| Crystal | Space group | Theory | Bulk modulus in the Reuss approximation at 300 K calculated with the PBEsol functional [GPa] | expt. |
|---|---|---|---|---|
| cubic Ba4Mo6O19 | I23, No. 197 | PBEsol, Reuss's bound at 300 K | 112.2 | - |
| delafossite CuGaO2 | R-3m, No. 166 | PBEsol, Reuss's bound at 300 K | 152.1 | bulk modulus = 202 GPa (delafossite, powder) |
| tetragonal DyYbMg4Cd2 | P-4m2, No. 115 | PBEsol, Reuss's bound at 300 K | 43.4 | - |
| orthorhombic CdAl2S4 | Imma, No. 74 | PBEsol, Reuss's bound at 300 K | 29.2 | CdAl2S4 (defect chalcopyrite, I-4): bulk modulus = 44.6 GPa (second-order Birch-Murnaghan fit, high-pressure X-ray diffraction) |